Calculated properties

tetragonal PbTiO3 [P4mm], +1.6% uniaxial strain along [001]; PET-OMat-S (machine-learned potential); volume: 14.2 Å³/atom; vs measured: unstrained PbTiO3 (P4mm): volume 12.67 Å³/atom (158 K, diffraction)
SiS2 [P21/c], (100) in-plane biaxial strain of +0.5%; PET-OMAD-S+D3(BJ) (machine-learned potential) (remark: without LO-TO splitting); top optical phonon: 595 cm-1; vs measured: unstrained SiS2 (bulk chain structure of edge-sharing tetrahedra, Ibam): highest zone-centre phonon 630 cm⁻¹ (Raman)
LaYAl2O6 [R32], (0001) in-plane biaxial strain of -1.5%; SevenNet-0 (machine-learned potential); energy relative to the unstrained cell: 6.182 meV/atom; mean in-plane stress, positive in tension: -6.184 GPa
RuCo3Si4 [R3], +2% biaxial strain in the (0001) plane, other dimensions held; MACE-MPA-0 (machine-learned potential); energy relative to the unstrained cell: 13.59 meV/atom; mean in-plane stress, positive in tension: 8.917 GPa
Li2ZnSnS4 [I-42m], +0.75% uniaxial strain along [100]; DFT (LDA); energy relative to the unstrained cell: 0.106 meV/atom; uniaxial stress, positive in tension: 0.224 GPa
Ca2ZnO3 [Immm], (001) in-plane biaxial strain of +3.6%; DFT-PBE; lattice constant a: 3.412 Å; lattice constant b: 4.931 Å; lattice constant c: 9.617 Å; density: 3.972 g/cm³; mean distance to the nearest neighbour: 2.297 Å; shortest distance from O to its first shell of neighbours: 2.262 Å
ordered Zr0.5Ti0.5O2 [Pmma], (001) in-plane biaxial strain of -3%; DFT (r2SCAN) (remark: without LO-TO splitting); top optical phonon: 735 cm-1; vs measured: unstrained Zr0.5Ti0.5O2 (alloy, Pbcn): highest zone-centre phonon 799 cm⁻¹ (Raman spectroscopy)
ordered HgSe0.8Te0.2 [I-4m2]; revPBE+D3(BJ); energy of formation: -0.10 eV/atom